First-principles data

Within PBE+U, Co3Gd2Si5 (Ibam) is found to have a formation energy of -0.74 eV per atom. AlScGa2O6 (P4/mmm) was studied in WC, where its density of states within about 0.2 eV of the Fermi level equals 0.610 states/eV per atom. Within rigid-ion Morse (force field), SnGeSi2O8 (P2/m) (under uniaxial strain of +1% in the [010] direction) is found to have a volume of 9.5 Å³ per atom. CuGaO2 (P4mm) was studied in DFT (LDA) (remark: without LO-TO splitting), where its highest zone-center phonon frequency equals 551 cm⁻¹. As measured, CuGaO2 (rhombohedral delafossite, R-3m) has a highest zone-centre phonon of 729 cm⁻¹ (Raman spectroscopy). PdLi2I6 (I4/mmm) (at 0.5 GPa) was studied in DFT (LDA), where its calculated band gap equals 0.00 eV. Within revTPSS, barium aluminum tantalate (P4/mmm) is found to have a calculated band gap of 0.85 eV. cesium lead trichloride (Pm-3m) (fixed CsHgCl3 cell) was studied in PBE+D3, where its bulk modulus equals 53 GPa. Measurements on unstrained CsPbCl3 (cubic perovskite, Pm-3m) find a bulk modulus of 20.5 GPa (323 K, adiabatic, from single-crystal constants, pulse ultrasonic elastic constants). Ga4PAs3 (Pc) was studied in PW91, where its hole mass (harmonic mean over directions) equals 0.070 m_e. WTaS2Se2 (P-6m2) was studied in DFT (LDA), where its density of states within about 0.2 eV of the Fermi level equals 0.453 states/eV per atom. Within SCAN, B2 NbRu (Pm-3m) is found to have a formation energy of -0.18 eV per atom. ZrHfPb2O6 (P4/mmm) was studied in revPBE (remark: doubtful), where its hole mass (harmonic mean over directions) equals 0.479 m_e. Pd3Cd3P2 (Pm) was studied in DFT-PBEsol, where its density equals 8.585 g/cm³, its mean distance to the nearest neighbour equals 2.485 Å, its lattice constant a equals 5.779 Å, its lattice constant b equals 3.290 Å, its lattice constant c equals 7.702 Å and its β of the conventional cell equals 108.4 °.